Simulation summary

With DFT (LDA), we obtain for Ta3VC4 [C2/m] (R-3m order) (remark: doubtful: it includes the strain energy of another functional's geometry) an energy relative to the P21/m order of -1.928 meV/atom.

With DFT (LDA), we obtain for hexagonal boron nitride [P-6m2] ((0001) biaxial strain, ε = -1%) (remark: without LO-TO splitting) a highest zone-center phonon frequency of 1454 cm-1. Experiment gives unstrained BN (hexagonal, P63/mmc) a highest zone-centre phonon of 1370 cm⁻¹ (Lorentz oscillator parameters from literature infrared data).

Calculations on rhombohedral Co$_4$GeSi$_3$ [R3] (uniaxially strained by -2% along [1-100]) with DFT (PBE) yield an energy relative to the unstrained cell of 4.105 meV/atom and a uniaxial stress, positive in tension of -5.779 GPa.

With DFT (r2SCAN), we obtain for KO3Br [R3m] (+3% shear strain between [0001] and [11-20]) a computed smallest direct gap of 4.027 eV.

With DFT (PBE), we obtain for orthorhombic ZrTiH$_2$ [Pmmm] a density of states within about 0.2 eV of the Fermi level of 0.593 states/eV per atom and a mean Fermi velocity of 2.811 10⁵ m/s.

With DFT (LDA), we obtain for cubic PdNiSi [F-43m] a lowest optical phonon at the zone centre (negative if imaginary) of 216.7 cm⁻¹.

Calculations on monoclinic GeSiN$_2$O [P2$_1$] ((100) biaxial strain, ε = -3%) with HSE06@PBE yield a computed smallest direct gap of 5.505 eV.

Calculations on orthorhombic Pd$_2$GeSi [Pmn2$_1$] with DFT (PBEsol) yield a formation energy of -0.56 eV/atom.